DFT results

Calculations on Pt<sub>3</sub>La<sub>4</sub>O<sub>10</sub> (space group I4/mmm) with GGA-PBEsol (remark: doubtful) yield an electronic DOS in a window of about ±0.4 eV centered on the Fermi energy of 0.143 states/eV per atom.
With PBE+U, we obtain for NaTm4CrO8 (space group Cmmm) a unit-cell parameter a of 5.445 angstrom, a lattice parameter b of 11.56 angstrom and a length of lattice vector c of 5.470 angstrom.
With optB88-vdW, we obtain for Ta3NbC4 (space group Cmmm) an electronic DOS in a window of about ±0.2 eV centered on the Fermi energy of 0.328 states/eV per atom.
Calculations on NaCl-type CeS with r²SCAN yield a theoretical band gap of 0.00 eV. In experiments on CeS (Fm-3m), the band gap is 0 eV (cubic, metallic, no gap).
Calculations on NbCrS<sub>4</sub> (space group P-6m2) with r2SCAN+rVV10 (remark: doubtful) yield a formation enthalpy of -0.96 eV atom⁻¹.
Calculations on InGaP2 (space group Cm) with GGA-PBEsol yield an average volume per atom of 22.6 Å³/atom.
With PET-OMat-S (machine-learned potential), we obtain for Mo<sub>2</sub>W<sub>2</sub>TaC<sub>5</sub> (space group P3m1) (under an applied pressure of 4.5 GPa) an average volume per atom of 10.6 Å³/atom.
With GGA-PBEsol, we obtain for Ge2SSe3 (space group C2) (+1.2% biaxial strain in the (001) plane) an electron effective mass of 0.56 m0.
With PET-OMat-S+D3(BJ) (machine-learned potential), we obtain for SnNa<sub>2</sub>TeO<sub>6</sub> (space group R-3) an average volume per atom of 11.8 Å³/atom. When SnNa2TeO6 (P21/c) is measured, the volume is 11.35 Å³/atom (diffraction).
With MS2, we obtain for InBSb<sub>2</sub> (space group P3m1) an electronic DOS in a window of about ±0.2 eV centered on the Fermi energy of 0.223 states/eV per atom and a ⟨v<sub>F</sub>⟩ of 5.178 10⁵ m/s.
With GGA-PBE, we obtain for ZnNa<sub>2</sub>Si<sub>2</sub>O<sub>6</sub> (space group Fdd2) (+0.75% strain applied along the [010] axis) an average volume per atom of 13.4 Å³/atom. In experiments on unstrained ZnNa2Si2O6 (Fdd2), the volume is 12.87 Å³/atom (diffraction).
Calculations on NbWS<sub>2</sub>Se<sub>2</sub> (space group P3m1) (under biaxial strain of +3% in the (0001) plane) with GFN1-xTB (tight binding) yield an electronic DOS in a window of about ±0.2 eV centered on the Fermi energy of 0.814 states/eV per atom, a total energy per atom referenced to zero strain of 16.12 meV per atom and an average of the two in-plane principal stresses (tension taken as positive) of 4.584 GPa.
With GGA-PBEsol, we obtain for hcp Ag (space group P6<sub>3</sub>/mmc) (remark: doubtful) a ⟨v<sub>F</sub>⟩ of 12.89 10⁵ m/s.
Calculations on CuPdLi (space group Imma) (fixed LiAuCu cell) with GGA-PBE yield a theoretical band gap of 0.00 eV.
With r²SCAN, we obtain for BaTiO3 (space group Amm2) a theoretical band gap of 2.57 eV. When BaTiO3 (tetragonal, P4mm) is measured, the band gap is 3.2 eV.
With PBE+D3(BJ), we obtain for MgB<sub>2</sub>Br<sub>8</sub> (space group P-3m1) (remark: doubtful) a directional harmonic mean hole mass ⟨1/m<sub>h</sub>*⟩⁻¹ of 2.431 m0.
Calculations on AlInN2 (space group R-3m) with GGA-PBEsol yield a lowest ω<sub>opt</sub>(Γ) (< 0 if imaginary) of 184.3 1/cm.
With GGA-PBEsol, we obtain for LiScN2Cl2 (space group #14) an average volume per atom of 19.4 Å³/atom.
Calculations on NiCoGeSi (space group P4mm) (under biaxial strain of -3% in the (100) plane) with GGA-PBEsol yield an electronic DOS in a window of about ±0.2 eV centered on the Fermi energy of 0.520 states/eV per atom, a ⟨v<sub>F</sub>⟩ of 3.205 10⁵ m/s, a total energy per atom referenced to zero strain of 11.12 meV per atom and an average of the two in-plane principal stresses (tension taken as positive) of -5.129 GPa.
With PW91, we obtain for tetragonal scheelite NaO<sub>4</sub>I (under an applied pressure of 12 GPa) a theoretical band gap of 1.95 eV.
With optB88-vdW, we obtain for SnPtS2Se2 (space group P3m1) (+2.25% shear strain between [11-20] and [0001]) (remark: doubtful: the gap is so narrow that the bands may be crossed or inverted) a theoretical smallest direct gap of 1.060 eV.
With HSE06+D3(BJ)-ATM+SOC, we obtain for BeCdSSe (space group Pmm2) a theoretical smallest direct gap of 2.496 eV.
Calculations on 10H-ZnS (space group P63mc) with r²SCAN yield an average volume per atom of 19.6 Å³/atom. In the lab, it shows a volume of 19.76 Å³/atom (10-layer polytype, diffraction).
With r²SCAN, we obtain for TiTe<sub>2</sub> (space group Pa-3) (fixed HfTe<sub>2</sub> cell) a net magnetization of 0.67 μB/atom.
With GGA-PBEsol, we obtain for SnSrLi<sub>2</sub>S<sub>4</sub> (space group I-42m) (+1.2% strain applied along the [100] axis) (remark: without LO-TO splitting) an ω<sub>max</sub>(Γ) of 373 1/cm.
With revTPSS, we obtain for ZrHf<sub>2</sub>C<sub>3</sub> (space group P-3m1) (remark: doubtful: it includes the strain energy of another functional's geometry) a formation enthalpy of -1.10 eV atom⁻¹.
Calculations on NbTaN<sub>2</sub> (space group Imm2) with GGA-PBE yield a lowest ω<sub>opt</sub>(Γ) (< 0 if imaginary) of 188.3 1/cm.
Calculations on Al<sub>2</sub>CdSiO<sub>6</sub> (space group P-6m2) with SevenNet-l3i5 (machine-learned potential) (remark: doubtful: it relaxed to a cell whose proportions differ from the given one's by over 8%) yield a stiffness matrix element C11 of 54.26 GPa, a stiffness matrix element C12 of 350.4 GPa, a stiffness matrix element C13 of 22.84 GPa, a stiffness matrix element C33 of 20.70 GPa and a stiffness matrix element C44 of 10.63 GPa.
Calculations on Mg<sub>2</sub>Br<sub>3</sub>I (space group P-6m2) with DFT-LDA yield a lowest ω<sub>opt</sub>(Γ) (< 0 if imaginary) of 25.33 1/cm.
Calculations on monoclinic AlGaIn2P4 (space group Cm) (in the unit cell of In2GaAlAs4) with GGA-PBE yield a theoretical band gap of 0.40 eV. In experiments on unstrained Al0.25Ga0.25In0.5P (alloy, F-43m), the band gap is 2.25 eV (disordered alloy, at direct-indirect crossover composition).
Calculations on SnZr<sub>3</sub> (space group Fm-3m) (fixed Ti<sub>3</sub>Sn cell) with r²SCAN yield a lowest ω<sub>opt</sub>(Γ) (< 0 if imaginary) of 161.2 1/cm.
Calculations on TaBiCa<sub>2</sub>O<sub>6</sub> (space group I4/m) (under an applied pressure of 8 GPa) with MACE-MPA-0 (machine-learned potential) yield an average volume per atom of 13.7 Å³/atom.